Simulation summary

1. Co2AlSi in Fm-3m, spin-polarized, FM: DFT-LDA E_f -0.67 eV atom⁻¹
2. HgSnSeTe in P4/mmm: HSE06 hybrid DFT theoretical electronic band gap 0.00 eV
3. NiMn in P4/mmm: DFT-LDA mean atomic volume 10.4 Å³ per atom [experimental value: volume 11.89 Å³/atom (diffraction)]
4. T′-phase La2CuO4: MS0 theoretical electronic band gap 0.00 eV
5. InAl3BN5 in Cm: MACE-MPA-0 (machine-learned potential) E_f -0.91 eV atom⁻¹
6. NbW3S7Te in P3m1: r2SCAN+D3(BJ) E_f -0.92 eV atom⁻¹
7. PbSbAsO6 in P312, same cell size and shape as BaSbAsO6: LMBJ average electron effective mass 0.43 m0
8. HfTiFe3P2 in R3m: r2SCAN meta-GGA orientationally averaged effective hole mass (harmonic average) 0.516 m0, median energy of optical excitations 2.797 eV
9. BaVO3 in P21/m: DFT (PBEsol) magnetic moment 0.20 μB per atom
10. Pb3SnS4 in Cmmm, at p = 4.5 GPa: r2SCAN meta-GGA mean atomic volume 24.4 Å³ per atom
11. Mo2W7 in P-3m1: PET-OMat-S (machine-learned potential) K0 284 GPa
12. Ag7Ga2 in P-3m1, +2% [0001] uniaxial strain, lateral dimensions fixed: r2SCAN-L theoretical electronic band gap 0.00 eV
13. PbSi7C3Ge5 in R3m, at 8 GPa: GFN1-xTB (tight binding) N(E) within ~0.4 eV of EF 0.108 states/eV per atom
14. Ca3In2O6 in I4/mmm, same cell size and shape as Sr3In2O6: r2SCAN meta-GGA strong-absorption onset (α = 10 μm⁻¹) 3.893 eV, 589 nm reflectivity 13.16 %, real part of the complex refractive index at 589 nm 2.138, extinction coefficient at 589 nm 0.003, real part of the complex refractive index at 193 nm 2.150, extinction coefficient at 193 nm 1.058
15. Mg2VPN4 in Fmm2: MACE-MPA-0 (machine-learned potential) K0 145 GPa
16. BaFePtP2 in F222: PBEsol+DMFT largest long-lived d-shell local moment in the paramagnetic state 0.940 μ_B, highest instantaneous on-site magnetic moment of the d electrons 1.933 μ_B, quasiparticle mass enhancement factor m*/mb 1.901